First-principles data

Mg1 Sn1 in Pm-3m, with the lattice vectors of InSn by HSE03 => calculated band gap 0.00 eV
ScHfV2P2 in I4mm by DFT (LDA) (remark: doubtful: it includes the strain energy of another functional's geometry) => formation energy -1.18 eV per atom
Sc2InN3 in P-3m1 by LDA (VWN) => calculated smallest direct gap 1.975 eV
Mo2N (dimolybdenum nitride) in R-3m by MACE-MPA-0 (machine-learned potential) (remark: without LO-TO splitting) => highest zone-center phonon frequency 497 cm⁻¹
Pb4 S4 Se1 Zn1 in R3m by DFT-r2SCAN => mean electron effective mass 0.90 electron masses
In3GaP3As in Pm, at 2 GPa by DFT-PBEsol => lowest optical phonon at the zone centre (negative if imaginary) 50.19 cm⁻¹
MgSnN2 (magnesium tin nitride) in I-42d by PET-OMat-S (machine-learned potential) => bulk modulus 118 GPa
KLi2F3 in Immm by HISS => calculated band gap 10.67 eV
In2 O6 Sc3 Y1 in C2/m by DFT-r2SCAN => volume 15.7 Å³ per atom
2H-silicon carbide, -3% uniaxial deformation along [0001] by Vashishta (force field) => volume 10.0 Å³ per atom [measured: unstrained SiC (P63mc): volume = 10.34 Å³/atom (diffraction)]
Cd1 Hg3 Se8 Zn4 in P3m1 by DFT-r2SCAN => calculated smallest direct gap 0.216 eV
Al1 N3 Sc1 Y1 in P3m1, +0.8% uniaxial deformation along [1-100] by DFT-PBEsol => volume 11.3 Å³ per atom
Al1 Au1 S2 in Ibam by HSE06+D3(BJ) (remark: doubtful: it includes the strain energy of another functional's geometry) => energy relative to the R-3m structure 81.45 meV/atom
Ag1 C2 In1 Zr4 in P-6m2 by PET-MAD-S 1.6 (machine-learned potential) => elastic constant C44 32.87 GPa, Poisson's ratio (Hill average) 0.288, longitudinal speed of sound in a polycrystal 5.047 km/s, transverse speed of sound in a polycrystal 2.754 km/s, elastic Debye temperature 349.6 K
Mg1 Pt2 Sc2 in Immm by AM05 => volume 18.5 Å³ per atom
F3 K2 Na1 in I4/mmm by TM => volume 16.7 Å³ per atom
Ga1 La1 N1 Si1 in P4/nmm by optB88-vdW => calculated band gap 0.00 eV
Mg4ZnO5 in Immm by PET-OMat-S (machine-learned potential) => bulk modulus 153 GPa
InOF (indium oxyfluoride) in P21/c, with the lattice vectors of ScOF by DFT-r2SCAN (remark: without LO-TO splitting) => highest zone-center phonon frequency 754 cm⁻¹
BaRhCoSb2 in I-4m2 by DFT-HSE06 => calculated band gap 0.00 eV
Cu1 Rh5 in P4/mmm by DFT-PBEsol => formation energy 0.04 eV per atom
KAuO2 (potassium aurate) in Cmcm, under biaxial strain of +1.5% in the (001) plane by DFT-r2SCAN => lattice constant a 4.295 Å, lattice constant b 12.17 Å, lattice constant c 5.986 Å, density 5.690 g/cm³, mean distance to the nearest neighbour 2.183 Å, shortest distance from O to its first shell of neighbours 2.007 Å [measured: unstrained KAuO2 (Pmmm): density = 7.06 g/cm³ (X-ray powder diffraction)]
C5 Ge1 Si5 Sn1 in P3m1, at 10 GPa by DFT-r2SCAN => lowest optical phonon at the zone centre (negative if imaginary) 72.53 cm⁻¹
O1 Se3 Te1 in P1, under biaxial strain of -1% in the (010) plane by r²SCAN+D3(BJ)-ATM => volume 25.7 Å³ per atom
InGa5P5Sb in P3m1 by GFN1-xTB (tight binding) => shear modulus (Hill average) 32.07 GPa, Young's modulus (Hill average) 83.29 GPa, elastic constant C11 112.8 GPa, elastic constant C12 50.90 GPa, elastic constant C13 36.99 GPa, elastic constant C33 146.3 GPa
scheelite-type zirconium silicate, under biaxial strain of +2.4% in the (001) plane by DFT-PBEsol => energy relative to the unstrained cell 16.36 meV/atom, mean in-plane stress, positive in tension 10.81 GPa
Al3 As3 Ga1 P1 in Cm by DFT-HSE06 => calculated band gap 2.09 eV
Ga2 Mg1 N4 Pb1 in I-42m by r²SCANh => calculated band gap 1.49 eV
Al4 Ga3 N8 Sc1 in P3m1 by DFT-PBEsol => lowest optical phonon at the zone centre (negative if imaginary) 56.52 cm⁻¹, mean electronic relative permittivity 5.402, mean lattice thermal conductivity at 300 K 88.56 W/(m K), lattice thermal conductivity across the c axis at 300 K 114.4 W/(m K), lattice thermal conductivity along the c axis at 300 K 36.90 W/(m K), mean lattice thermal conductivity at 300 K with a single isotope of each element 92.88 W/(m K)
Br7 Rb1 Sc2 in Cmmm by DFT-r2SCAN => mean electron effective mass 1.16 electron masses
Ba1 Br6 Ge2 in C2/m, with the lattice vectors of PbGe2Br6 by DFT-HSE06 => calculated band gap 3.27 eV
Cs1 Rb1 Te1 in F-43m by DFT-r2SCAN => lowest optical phonon at the zone centre (negative if imaginary) 60.57 cm⁻¹, mean electronic relative permittivity 3.248, long-wavelength refractive index (mean over directions) 1.802, birefringence (extraordinary less ordinary index) 0.000